DFT results

## monoclinic CdGe2O2Br2 (C2/m, No. 12)
DFT (LDA) results
theoretical energy gap: 1.9 eV

## Nb2CN (P63/mmc)
AM05 results
DOS within ~0.2 eV of EF: 0.370 states/eV per atom

## HfZrMo4 (F-43m)
MACE-MPA-0 (machine-learned potential) results
volume per atom: 18 Å3/atom

## rhombohedral SnGe3 (R-3m, No. 166), +1% [11-20] uniaxial strain
SevenNet-l3i5 (machine-learned potential) results
lowest zone-center optical phonon frequency (negative if imaginary): 33.67 cm^-1

## tetragonal lanthanum niobate (LaNbO4) (I41/amd, No. 141)
MACE-MPA-0+D3(BJ) (machine-learned potential) results
formation energy: -3.2 eV atom⁻¹

## trigonal CuLaMgP2 (P3m1, No. 156)
MVS results
hole eff. mass (directional harmonic avg.): 0.449 mₑ

## cubic SnNi3N (Pm-3m, No. 221)
DFT-r2SCAN results
volume per atom: 12 Å3/atom

## NbNi2Ga (Fm-3m), on the lattice of VNi2Ga
PET-OMat-S (machine-learned potential) results
lowest zone-center optical phonon frequency (negative if imaginary): 170.8 cm^-1

## trigonal lithium monosilicide (LiSi) (P3m1, No. 156)
rev-vdW-DF2 results
volume per atom: 17 Å3/atom
observed: LiSi (I41/a): volume 15.70 Å³/atom (293 K, diffraction)

## hexagonal LiIBr2 (P63/mmc, No. 194), -1% [1-100] uniaxial strain
MACE-MPA-0 (machine-learned potential) results
volume per atom: 31 Å3/atom

## orthorhombic Cs3H2F (Immm, No. 71), -0.75% biaxial strain parallel to (001)
DFT-r2SCAN results
remark: without LO-TO splitting
top zone-centre optical mode: 614 cm^-1

## orthorhombic InB3P2As2 (Amm2, No. 38)
DFT-PBEsol results
lowest zone-center optical phonon frequency (negative if imaginary): 41.69 cm^-1

## Mg2AuZn3 (R-3m)
BLYP results
DOS within ~0.2 eV of EF: 0.278 states/eV per atom

## L12 Ni3Ge (Pm-3m), -3% biaxial strain in the (111) plane
DFT-HSE06 results
remark: without LO-TO splitting
top zone-centre optical mode: 342 cm^-1

## cubic InBa3O (Pm-3m, No. 221)
DFT-PBEsol results
cell parameter a: 5.417 Å
ρ: 5.671 g/cc
mean NN distance: 2.933 Å

## La2SeO5 (Aem2), at 8 GPa
PBEsol+D3(BJ) results
theoretical minimum direct band gap: 3.188 eV

## Ir2Te (P63/mmc)
MACE-MPA-0 (machine-learned potential) results
remark: doubtful: it relaxed to a cell whose proportions differ from the given one's by over 8%
formation energy: 0.3 eV atom⁻¹

## Li2SiF6 (P-31m)
DFT-PBEsol results
remark: without LO-TO splitting
top zone-centre optical mode: 687 cm^-1

## orthorhombic Li3HF2 (Immm, No. 71)
DFT-r2SCAN results
lowest zone-center optical phonon frequency (negative if imaginary): 240.3 cm^-1
average high-frequency dielectric constant: 2.332
isotropically averaged refractive index n(λ → ∞): 1.527

## trigonal Al7GaP8 (P3m1, No. 156)
DFT-PBEsol results
isotropic aggregate VS: 4.174 km/s
Debye temperature from elastic wave velocities: 506.5 K

## rhombohedral Ru3WSi4 (R3, No. 146), [11-20], [1-100] shear strain component = +0.75%
DFT-PBEsol results
remark: without LO-TO splitting
top zone-centre optical mode: 437 cm^-1

## rhombohedral RbSbTe2 (R3m, No. 160), with the lattice vectors of KSbTe2
PBEsol+D3(BJ) results
theoretical energy gap: 0.6 eV

## tetragonal SnCd2SiP4 (I-4, No. 82), -2.4% biaxial strain parallel to (110)
mBEEF results
volume per atom: 23 Å3/atom

## orthorhombic CdFr2Te2 (Ibam, No. 72)
DFT-r2SCAN results
remark: without LO-TO splitting
top zone-centre optical mode: 149 cm^-1